DFT results

* Pt5GaAs (P4/mmm, #123): r2SCAN-L calculated VBM–CBM gap 0.0 eV
* Sn3SeTe2 (P-3m1), +0.5% uniaxial strain along [0001]: LAK calculated VBM–CBM gap 0.2 eV
* C6H2F4O2 (P2_1/c, #14): DD-RSH-CAM calculated VBM–CBM gap 6.6 eV
* β-Mn2V2O7, (001) plane strained biaxially by -2.4%: GGA-PBEsol (remark: doubtful: it relaxed to a cell whose proportions differ from the given one's by over 8%) calculated VBM–CBM gap 0.0 eV [measured: unstrained Mn2V2O7 (beta, monoclinic thortveitite-like, C2/m): band gap 1.75 eV (powder, UV-vis diffuse reflectance)]
* Os2O2BrCl3 (C2, #5): LDA calculated VBM–CBM gap 0.0 eV
* ferroelectric LiTaO3 (R3c, #161), uniaxial strain ∥ [1-100]: +2%, transverse dimensions constant: r2SCAN0 calculated VBM–CBM gap 6.3 eV [measured: unstrained LiTaO3 (R3c): band gap 4.7 eV]
* Rb2LiGaF6 (Fm-3m), on the lattice of K2LiGaF6: HSE calculated VBM–CBM gap 9.1 eV
* YAuZn2Ge (I4mm, #107), in the CaAuZn2Ge lattice: PBEsol+SOC calculated VBM–CBM gap 0.0 eV